Compound, Symmetry, expt., Functional, Volume [Å³/atom]
Y4NiPd3, Pm, -, r2SCAN meta-GGA, 21.7
LaAgZn₃, Cmcm, -, r2SCAN meta-GGA, 20.2
TiNbVIr, F-43m, -, r2SCAN meta-GGA, 14.9
ZrNiPt₂, P4/mmm, -, r2SCAN meta-GGA, 15.2
Rb₂UO₂Se₂, C2/m, -, r²SCAN+rVV10, 26.3
TlSr₂ScO₅, Ima2, -, r2SCAN meta-GGA, 15.4
AuOsBr₆, C2/m, -, r²SCAN+rVV10, 28.5
ScPt₇, Fm-3m, -, r2SCAN meta-GGA, 15.6
ScCoAsH, P4/nmm, -, r2SCAN meta-GGA, 12.1
MnFeAl, P4/nmm, -, r2SCAN meta-GGA, 13.4
MgAu7Al2, I4/mmm, -, r2SCAN meta-GGA, 17.9
C12H12CaN2O8, P21/c, -, r²SCAN+rVV10, 9.5
CsSbF6, R-3, volume = 18.62 Å³/atom (diffraction), r2SCAN meta-GGA, 18.1
CrRhPd₆, P4/mmm, -, r2SCAN meta-GGA, 14.8
HfTa₃Ni₂, Fmm2, -, r2SCAN meta-GGA, 15.9
Na2LiTlBr4, Cmcm, -, r²SCAN+rVV10, 27.5